First-principles data

Formula, Symmetry, System, Method, Remark, Result, experiment
hexagonal NbReS2Se2, #187, -1% uniaxial strain along [1-100], r2SCAN+D3(BJ), -, "density of states within about 0.2 eV of the Fermi level 0.668 states/eV per atom; energy relative to the unstrained cell 0.420 meV/atom; uniaxial stress, positive in tension -0.863 GPa", -
monoclinic LiPSe2, #8, -, LDA, -, density 4.363 g/cm³; mean distance to the nearest neighbour 2.349 Å; lattice constant a 5.262 Å; lattice constant b 5.185 Å; lattice constant c 5.475 Å; β of the conventional cell 93.50 °, -
trigonal magnesium germanium nitride, #156, -, PET-MAD-S 1.6 (machine-learned potential), -, energy of formation -0.54 eV per atom, -
cubic AlLa2O6Sc, #225, -, r2SCAN, -, calculated smallest direct gap 3.710 eV, -
orthorhombic B2Fe3Pt, #42, -, PBEsol, -, energy of formation -0.25 eV per atom, -
γ-TiCu, P4/nmm, -, SCAN, -, volume 13.9 Å³ per atom, volume 14.22 Å³/atom (diffraction)
monoclinic Cd2S3Te3Zn4, #8, -, r2SCAN, -, shortest distance from Te to its first shell of neighbours 2.595 Å; longest distance from Te to its first shell of neighbours 2.804 Å, -
Zr2Ag, I4/mmm, -, PBEsol, -, lattice constant a 3.219 Å; lattice constant c 11.92 Å; density 7.809 g/cm³; mean distance to the nearest neighbour 2.988 Å, a = 3.253 Å (C11b)
rhombohedral iron(III) sulfide, #167, -1.5% uniaxial strain along [0001], r2SCAN, doubtful, density of states within about 0.2 eV of the Fermi level 0.211 states/eV per atom, -
NaSrNbBiO6, F-43m, on the lattice of NaBaNbBiO6, r2SCAN, -, density of states within about 0.2 eV of the Fermi level 0.171 states/eV per atom, -
cubic Er4MgNi, #216, -, PBE, -, lattice constant a 13.47 Å, a = 13.543 Å (X-ray diffraction)
orthorhombic MoSe6W, #38, -, PET-MAD-S 1.6 (machine-learned potential), doubtful: it relaxed to a cell whose proportions differ from the given one's by over 8%, volume 29.3 Å³ per atom, -